HSE06 hybrid DFT predicts that a neutral Sb vacancy in ZrRh8Sb2 [Immm] (33-atom cell) has a D(E) averaged from about 0.4 eV below to about 0.4 eV above EF of 0.580 states/eV per atom.

r2SCAN-L gives a neutral Ba vacancy (V_Ba) in AuBa2N2 [No. 2] (30-atom cell) a D(E) averaged from about 0.4 eV below to about 0.4 eV above EF of 0.574 states/eV per atom.

SOGGA gives a neutral Hf vacancy (V_Hf) in CuPt6Hf [No. 123] (32-atom cell) a D(E) averaged from about 0.4 eV below to about 0.4 eV above EF of 0.880 states/eV per atom.

DFT-LDA gives a neutral Sn vacancy (V_Sn) in SnNbY [No. 129] (24-atom cell) a D(E) averaged from about 0.4 eV below to about 0.4 eV above EF of 0.966 states/eV per atom.

HSEsol gives Ba2PtAs2 [C2/m] a D(E) averaged from about 0.4 eV below to about 0.4 eV above EF of 0.312 states/eV per atom.

HSE06 hybrid DFT predicts that a neutral Hf-on-Cr antisite in HfTiCr4 [F-43m] (24-atom cell) has a D(E) averaged from about 0.4 eV below to about 0.4 eV above EF of 0.521 states/eV per atom.

r2SCAN meta-GGA gives SnSi6CGe6 [Cm] a D(E) averaged from about 0.4 eV below to about 0.4 eV above EF of 0.068 states/eV per atom.

r2SCAN meta-GGA predicts that C14 ErMg2 has a D(E) averaged from about 0.4 eV below to about 0.4 eV above EF of 1.838 states/eV per atom, a spin polarisation of the electronic states near the Fermi level of -53.31 % and a maximum site-projected spin moment of 2.720 μB. Measurements on ErMg2 (P63/mmc) find an ordered moment of 7.6 μB (for Er, 3.7 K, neutron powder diffraction).

r2SCAN meta-GGA gives Ga2Zn3Mg [No. 71] a D(E) averaged from about 0.4 eV below to about 0.4 eV above EF of 0.257 states/eV per atom.

DFT (PBEsol) gives Fe3Co4Pt [I4/mmm] a D(E) averaged from about 0.4 eV below to about 0.4 eV above EF of 0.837 states/eV per atom, a spin polarisation of the electronic states near the Fermi level of -47.82 % and a maximum site-projected spin moment of 2.865 μB.

HSE06 hybrid DFT predicts that W2NbGe2Si4 [No. 42] has a D(E) averaged from about 0.4 eV below to about 0.4 eV above EF of 0.181 states/eV per atom.

HISS gives SnGe11 [R3] a D(E) averaged from about 0.4 eV below to about 0.4 eV above EF of 0.008 states/eV per atom.

HSE06 hybrid DFT gives Ti substituting for Hf in YHfB4 [P-3m1] (1 in 9) a D(E) averaged from about 0.4 eV below to about 0.4 eV above EF of 0.192 states/eV per atom.

r2SCAN meta-GGA predicts that a Pt-on-Ni substitution (Pt_Ni) in L12 Ni3Mn (1 in 24) has a D(E) averaged from about 0.4 eV below to about 0.4 eV above EF of 0.661 states/eV per atom, a spin polarisation of the electronic states near the Fermi level of -25.39 %, a total magnetic moment per cell of 43.97 μB and a maximum site-projected spin moment of 3.641 μB.

HSE06 hybrid DFT gives Nb substituting for Ta (site 3 of 3) in Ta6VC7 [R-3m] (16.7% Nb) a D(E) averaged from about 0.4 eV below to about 0.4 eV above EF of 0.295 states/eV per atom.

BEEF-vdW predicts that a neutral Sb-on-As antisite (Sb_As) (site 1 of 2) in Y6Sb2As3Te [No. 2] (36-atom cell) has a D(E) averaged from about 0.4 eV below to about 0.4 eV above EF of 0.230 states/eV per atom.

HSE06 hybrid DFT predicts that a neutral Te self-interstitial (Te_i) in ZnY6Te3S2 [No. 12] (36-atom cell) (remark: doubtful: a label or description may not fit the structure that was computed) has a D(E) averaged from about 0.4 eV below to about 0.4 eV above EF of 0.367 states/eV per atom.

HSE06 hybrid DFT predicts that a neutral N self-interstitial (N_i) in MoZr2HfN4 [No. 156] (32-atom cell) has a D(E) averaged from about 0.4 eV below to about 0.4 eV above EF of 0.253 states/eV per atom.

DFT-LDA gives Pd [Fm-3m] a D(E) averaged from about 0.4 eV below to about 0.4 eV above EF of 1.697 states/eV per atom.

HSE06 hybrid DFT predicts that Sc9SbGe6 [No. 1] (middle pair) has a D(E) averaged from about 0.4 eV below to about 0.4 eV above EF of 0.434 states/eV per atom.

r2SCAN+SOC predicts that an Au-on-Ru substitution (Au_Ru) (next to 3 Pt and 9 Ru) in PtRu5 [No. 189] (1 in 30) has a D(E) averaged from about 0.4 eV below to about 0.4 eV above EF of 0.943 states/eV per atom.

PBEsol+SOC predicts that a free-standing 2D crystal of PtVSe3Te has a D(E) averaged from about 0.4 eV below to about 0.4 eV above EF of 0.407 states/eV per atom, a maximum site-projected spin moment of 1.100 μB and a maximum absolute local orbital moment of 0.006 μB.

HSE06 hybrid DFT predicts that a W-on-Ta substitution (W_Ta) in PdPt2Ta [No. 59] (1 in 8) has a D(E) averaged from about 0.4 eV below to about 0.4 eV above EF of 0.340 states/eV per atom.

r2SCAN+SOC gives In2Pd3Sb [No. 63] a D(E) averaged from about 0.4 eV below to about 0.4 eV above EF of 0.419 states/eV per atom.

r2SCAN meta-GGA gives a Pb-on-Al substitution (Pb_Al) in MoSi2-type AlAu2 (1 in 9) a D(E) averaged from about 0.4 eV below to about 0.4 eV above EF of 0.269 states/eV per atom.

TM gives a neutral Ba vacancy (V_Ba) in Ag4Pd2Ba [No. 139] (28-atom cell) a D(E) averaged from about 0.4 eV below to about 0.4 eV above EF of 0.390 states/eV per atom.

HSE06 hybrid DFT predicts that a Te-on-Sb substitution (Te_Sb) in In5NAs3Sb [No. 160] (1 in 4) has a D(E) averaged from about 0.4 eV below to about 0.4 eV above EF of 0.053 states/eV per atom.

optB88-vdW predicts that a Ta-on-Sc substitution (Ta_Sc) (8-fold site) in Sc5Si3 [No. 193] (1 in 30) has a D(E) averaged from about 0.4 eV below to about 0.4 eV above EF of 0.722 states/eV per atom.

rev-vdW-DF2 predicts that a Cd-on-Nb substitution (Cd_Nb) in cubic Laves phase Cr2Nb (1 in 8) has a D(E) averaged from about 0.4 eV below to about 0.4 eV above EF of 0.930 states/eV per atom.

HSEsol gives a neutral Al-on-Mo antisite (Al_Mo) (next to 4 Al, 2 Cu and 8 Mo) in Al2CuMo5 [No. 115] (32-atom cell) a D(E) averaged from about 0.4 eV below to about 0.4 eV above EF of 0.431 states/eV per atom.

DFT-LDA predicts that MoTaHf2Si2 [No. 31] has a D(E) averaged from about 0.4 eV below to about 0.4 eV above EF of 0.308 states/eV per atom.

r2SCAN meta-GGA predicts that an In-on-Au substitution (In_Au) (next to 6 Au and 6 Pd) in Au7Pd2 [No. 162] (1 in 21) (remark: doubtful) has a D(E) averaged from about 0.4 eV below to about 0.4 eV above EF of 0.312 states/eV per atom.